revPBE run on ZrTiSn2S8, freestanding sheet finished: ionization potential (IP) = 6.42 eV
DFT-r2SCAN run on (110)-oriented antifluorite Rb2Se surface in Fm-3m, cubic, 11.5 Å film finished: ionization potential (IP) = 3.44 eV
DFT (LDA) run on (100)-oriented LiTaO3 surface in Cmcm, orthorhombic, 9.9 Å film finished: ionization potential (IP) = 7.87 eV
HSE06@PBE run on (101)-oriented KInTe2 surface in I4/mcm, tetragonal, 11.4 Å film finished: ionization potential (IP) = 5.27 eV
r²SCAN+D3(BJ) run on HfZrS4 in C2/m, monoclinic, freestanding sheet, 2 layers finished: ionization potential (IP) = 6.72 eV
DFT-PBEsol run on (11-20)-oriented GaAlAsSb surface in R3m, rhombohedral, 8.3 Å film finished: ionization potential (IP) = 4.92 eV
DFT-PBE run on (001)-oriented rock-salt MgSe surface, 13.6 Å film finished: ionization potential (IP) = 5.43 eV
DFT-PBEsol run on (010)-oriented Pb2SnSe2Te surface in Imm2, orthorhombic, 12.4 Å film finished: ionization potential (IP) = 4.28 eV
AM05 run on GaBi2SbTe6, freestanding sheet finished: ionization potential (IP) = 4.92 eV
TPSS run on (10-10)-oriented Pb3S2Se surface in P-3m1, trigonal, 3.7 Å film finished: ionization potential (IP) = 4.26 eV
DFT-r2SCAN run on (110)-oriented zinc-blende CdTe surface, 9.1 Å film finished: ionization potential (IP) = 5.57 eV; vs experiment: ionisation energy 5.8 eV ((110) face)
rev-vdW-DF2 run on SnGeBi4Te8 in Cm, monoclinic, freestanding sheet, 1 layer (remark: doubtful) finished: ionization potential (IP) = 5.33 eV